Q: What does GGA-PBEsol give for lead antimonate (Pb2Sb2O7) (No. 12)?
A: The average volume per atom is 18.3 A^3/atom.
In the lab, Pb2Sb2O7 (Fd-3m) shows a volume of 12.78 Å³/atom (diffraction).

Q: What does r2SCAN-L give for ordered Ga0.5Al0.5Sb (No. 11)?
A: The average volume per atom is 29.5 A^3/atom.

Q: What does EAM (force field) give for Ag3CuTi2 (No. 187)?
A: The average volume per atom is 17.0 A^3/atom.

Q: What does PET-OMAD-S (machine-learned potential) give for ordered TiTa0.5Nb1.5 (No. 65)?
A: The average volume per atom is 17.1 A^3/atom.

Q: What does GGA-PBEsol give for I4K2NaRb (No. 10)?
A: The average volume per atom is 42.0 A^3/atom.

Q: What does MACE-MPA-0 (machine-learned potential) give for Ga2Hg2Sr (No. 139)?
A: The average volume per atom is 25.3 A^3/atom.

Task: estimate the r²SCAN result for Ca3O7Ti2 (No. 139).
Answer: average volume per atom 12.0 A^3/atom

Task: estimate the LDA result for Hf3S5Se (No. 146).
Answer: average volume per atom 21.2 A^3/atom

Task: estimate the HSE result for PtCuAgZn (P4mm).
Answer: average volume per atom 14.6 A^3/atom

Q: What does MS-PBEl give for MgZr3C (Pm-3m)?
A: The average volume per atom is 19.5 A^3/atom.

Q: What does MACE-MPA-0 (machine-learned potential) give for MoNb2Ta (No. 35)?
A: The average volume per atom is 17.6 A^3/atom.

Task: estimate the r²SCAN result for Ca4I5P (No. 12).
Answer: average volume per atom 36.2 A^3/atom